Calculated properties

At the r2SCAN+rVV10 level, La<sub>4</sub>Sb<sub>2</sub>AsSe [#10] shows a volume of 31.7 Å³ per atom. At the DFT (r2SCAN) level, Ir<sub>4</sub>ScB<sub>4</sub> [#137] shows a volume of 11.6 Å³ per atom. At the DFT (r2SCAN) level, Zn<sub>3</sub>PtRh<sub>2</sub>Y<sub>3</sub> [#189] shows a volume of 19.0 Å³ per atom. According to DFT (r2SCAN), BeCaCl<sub>4</sub> [#141] has a volume of 23.5 Å³ per atom. At the r2SCAN+rVV10 level, Tl<sub>2</sub>SrSe<sub>2</sub>O<sub>6</sub> [#12] shows a volume of 18.4 Å³ per atom. At the DFT (r2SCAN) level, Ga<sub>3</sub>InAg<sub>4</sub>Sr<sub>2</sub> [#115] shows a volume of 22.7 Å³ per atom. At the r2SCAN+rVV10 level, C26H34N2O4 [P-1] shows a volume of 8.2 Å³ per atom. At the r2SCAN+rVV10 level, Sr<sub>5</sub>Sb<sub>3</sub>Br [#193] shows a volume of 33.4 Å³ per atom. According to r2SCAN+rVV10, BaCuBiP [P4/nmm] has a volume of 26.2 Å³ per atom. According to r2SCAN+U, MnCuLa<sub>2</sub>Sr<sub>2</sub>O<sub>8</sub> [#47] has a volume of 13.2 Å³ per atom. At the r2SCAN+rVV10 level, Ta<sub>2</sub>Ag<sub>3</sub>Cs<sub>3</sub>S<sub>8</sub> [#5] shows a volume of 29.5 Å³ per atom. At the DFT (r2SCAN) level, strontium difluoride [#62] shows a volume of 14.7 Å³ per atom. Experiment gives SrF2 (Fm-3m) a volume of 16.26 Å³/atom (diffraction).